First-principles data

DFT-PBEsol predicts that TiWGe₄ (P4/mmm) has a phonon contribution to the basal-plane electrical resistivity at 300 K of 15.21 μΩ-cm, a ρc (phonon-limited, 300 K) of 24.78 μΩ-cm, a total EPC strength λ of 0.300 and an electron mean free path at 300 K of 9.629 nm.
DFT-r2SCAN gives hcp Cd (P63/mmc) (remark: doubtful: it relaxed to a cell whose proportions differ from the given one's by over 8%) a phonon contribution to the basal-plane electrical resistivity at 300 K of 10.22 μΩ-cm, a ρc (phonon-limited, 300 K) of 15.70 μΩ-cm, a total EPC strength λ of 0.676 and an electron mean free path at 300 K of 11.50 nm. When it is measured, the resistivity is 6.8 μΩ cm (hexagonal, single crystal, in the basal plane, 293 K), the resistivity is 7.73 μΩ cm (along c, 273 K) and the electron–phonon coupling constant is 0.38 (hcp).